- cubic zirconium dioxide: optB88-vdW volume 11.2 Å³/atom; vs experimental value: volume = 11.34 Å³/atom (diffraction)